Simulation summary

formula; symmetry; system; method; remark; volume per atom [Å^3/atom]; experiment
ordered Ge₀.₅Sn₀.₅S₀.₅Se₀.₅; P4/mmm; -; PBE; -; 24.2; -
ordered LiCl₀.₅Br₀.₅; Pmc2₁; -; LDA; -; 21.4; -
YbRbSSe; R3m; -; PBEsol; -; 27.4; -
Pb3CdTe4; C2/m; -; GFN1-xTB (tight binding); -; 29.8; -
InAlN2; I-42d; -; PET-MAD-S 1.6 (machine-learned potential); -; 12.7; -
SnMoNi₆; P2₁/m; 2 + 2 superlattice; LDA; -; 11.6; -
wurtzite aluminium nitride; -; -; PBEsol; -; 10.5; volume 10.43 Å³/atom (diffraction)
NaInSe₂; I4̄2d; -; PET-OMat-S+D3(BJ) (machine-learned potential); -; 29.4; NaInSe2 (R-3m): volume 23.79 Å³/atom (diffraction)
ordered ZrTa₀.₅Nb₀.₅N₂; P2₁/m; 2 + 2 superlattice; PET-OMAD-S (machine-learned potential); -; 11.0; -
TaWMo2As4; Pmm2; -; r2SCAN; -; 16.5; -
HfSnGeSiO₈; Cmmm; 2 + 2 superlattice; r2SCAN; -; 10.4; -
PtRuNi₂Ge₄; Pm; -; PBEsol; doubtful: it relaxed to a cell whose proportions differ from the given one's by over 8%; 14.5; -